First-principles data

compound & space group & system & theory & remark & result & measured \\
\hline
Rb2ReI6 & Fm-3m & (111)-oriented surface, 19.4 Å thick & DFT-LDA & not the ground state & ionisation energy 5.41 eV & - \\
Fe6GeGa & P-6m2 & - & MS-PBEl & - & electronic DOS in a window of about ±0.4 eV centered on the Fermi energy 0.596 states/eV per atom; spin polarization ratio near the Fermi energy -13.86 %; maximum local spin moment 2.261 μ_B & - \\
MgPd2Ga & P4/mmm & Li_Ga defect, 1 in every 8 substituted & HSE06 hybrid DFT & doubtful: it relaxed to a cell whose proportions differ from the given one's by over 8% & electronic DOS in a window of about ±0.4 eV centered on the Fermi energy 0.316 states/eV per atom & - \\
In2AlPSb2 & I-4m2 & Si_Al defect, 1 in every 5 substituted & r2SCAN meta-GGA & doubtful & substitution energy 1.54 eV & - \\
Zr2Zn3Al3 & Pmmm & neutral Zn-on-Zr antisite, 32-atom cell & r2SCAN+SOC & - & electronic DOS in a window of about ±0.4 eV centered on the Fermi energy 0.313 states/eV per atom & - \\
VHfTaO6 & P4_2nm & (100)-oriented surface, 4.7 Å thick & DFT (PBEsol) & - & maximum local spin moment 1.386 μ_B & - \\
MgPd8 & I4/mmm & (110)-oriented surface, 11.7 Å thick & DFT-LDA & - & work function Φ 5.41 eV & - \\
SrAuZn2Sn & I4mm & (100) surface, 8.9 Å film & mBEEF & - & work function Φ 3.42 eV & - \\
MnTe2 (manganese ditelluride) & Cmcm & neutral Mn_Te defect, 24 atoms/cell & PBEsol+DMFT & - & largest screened d-shell local moment in the paramagnetic phase 3.919 μ_B; largest instantaneous d-shell magnetic moment 4.005 μ_B & - \\
Rb2Cu2TiS4 & P4_2/mcm & - & HISS & - & theoretical widest gap in the density of states around EF 2.949 eV; theoretical highest occupied to lowest unoccupied eigenvalue gap 2.949 eV & band gap 2.19 eV (optical absorption) \\
ScZrN2 & R-3m & (11-20)-oriented surface, 11.2 Å thick & BEEF-vdW & doubtful: it includes the strain energy of another functional's geometry & specific surface energy 2.75 J m-2 & - \\
HfTi2Si2 & P4/mbm & (100)-oriented surface, 6.9 Å thick & HSE06 hybrid DFT & - & work function Φ 3.97 eV & - \\
SnGe11 & Pm & - & r2SCAN meta-GGA & - & electronic DOS in a window of about ±0.4 eV centered on the Fermi energy 0.041 states/eV per atom & - \\
FeIr3 & P4/mmm & - & DFT-LDA & - & electronic DOS in a window of about ±0.4 eV centered on the Fermi energy 1.153 states/eV per atom; maximum local spin moment 1.574 μ_B & - \\
AuAlClBr3 & - & Se_Br defect (site 2 of 3) in a sheet, 1 in every 18 substituted & HSE06 hybrid DFT & doubtful & EA 5.70 eV & - \\
NiSnSb & Pmn2_1 & Co_Ni defect, 1 in every 8 substituted & vdW-DF & - & electronic DOS in a window of about ±0.4 eV centered on the Fermi energy 0.419 states/eV per atom & - \\
Cd4ZnS3Se2 & Cm & neutral V_Se defect (next to 4 Cd), 30 atoms/cell & HSE06 hybrid DFT & - & theoretical widest gap in the density of states around EF 2.261 eV; theoretical highest occupied to lowest unoccupied eigenvalue gap 2.261 eV & - \\
4H-zinc sulphide & - & Nb_Zn defect (site 2 of 2), 1 in every 16 substituted & DSH & - & cell spin magnetic moment 3 μ_B; maximum local spin moment 1.906 μ_B & - \\
Ba2Pd6GeAs & R-3m & - & DFT (PBEsol) & - & electronic DOS in a window of about ±0.2 eV centered on the Fermi energy 0.413 states/eV per atom; modulus of rigidity (Hill average) 26.09 GPa; VRH-averaged elastic modulus E 71.86 GPa; c11 147.6 GPa; c12 74.40 GPa; c13 76.19 GPa & - \\
HfTaN2 & P-3m1 & Zr_Hf defect, 1 in every 9 substituted & AM05 & - & electronic DOS in a window of about ±0.4 eV centered on the Fermi energy 0.415 states/eV per atom & - \\
NaLi2Ca6N3Te3 & C2/m & - & HSE06 hybrid DFT & - & theoretical density 3.718 g/cm3; average nearest-neighbor distance 2.482 angstrom; unit cell dimension a 11.21 angstrom; lattice parameter b 6.876 angstrom; unit-cell edge length c 8.170 angstrom; angle between the a and c axes of the conventional cell 95.18 degrees & - \\
TaMo3S7Se & P3m1 & As_S defect (site 3 of 7), 1 in every 28 substituted & HSE06+D3(BJ) & - & electronic DOS in a window of about ±0.4 eV centered on the Fermi energy 0.135 states/eV per atom & - \\
NbPd7 & I4/mmm & (100) surface, 9.8 Å film & HSE06 hybrid DFT & - & theoretical VBM–CBM gap 0.00 eV & - \\
Ti2Pt & I4/mmm & - & SOGGA & - & electronic DOS in a window of about ±0.4 eV centered on the Fermi energy 0.738 states/eV per atom & - \\
LaZn2Al2 & I4/mmm & neutral Al vacancy, 25-atom cell & DFT (PBEsol) & - & mean radial shift ⟨Δr⟩ of the defect's first neighbours (negative if inward) -0.091 angstrom; maximum host-atom displacement 0.132 angstrom & - \\
YPd2Ga & - & (100) film, ≈7 Å thick, Ga → Si substitution at the outermost Ga sites & HSE06 hybrid DFT & doubtful: the average over energy may be far from the value at the Fermi level itself, and can even change the other way & electronic DOS in a window of about ±0.2 eV centered on the Fermi energy 0.430 states/eV per atom & - \\
NiAs-type palladium monotelluride & - & (11-20)-oriented surface, 10.4 Å thick & vdW-DF3-opt1 & - & electronic DOS in a window of about ±0.2 eV centered on the Fermi energy 0.615 states/eV per atom & - \\
Zn3Al4Ga & R-3m & - & DFT (PBEsol) & - & formation energy per atom 0.03 eV per atom & - \\
RbK2NbO4 & I-42m & - & SevenNet-l3i5 (machine-learned potential) & - & bulk modulus 33 GPa & - \\
LaNiO3 & R-3c & V substituting for Ni, 1 in 8 & r2SCAN meta-GGA & doubtful & electronic DOS in a window of about ±0.4 eV centered on the Fermi energy 0.108 states/eV per atom & - \\
Y5AgZn2 & Fmmm & - & DFT (PBEsol) & - & electronic DOS in a window of about ±0.4 eV centered on the Fermi energy 1.148 states/eV per atom & - \\
UNi3Pt2 & Imm2 & - & DFT (PBEsol) & - & cell volume per atom 14.5 A^3/atom & - \\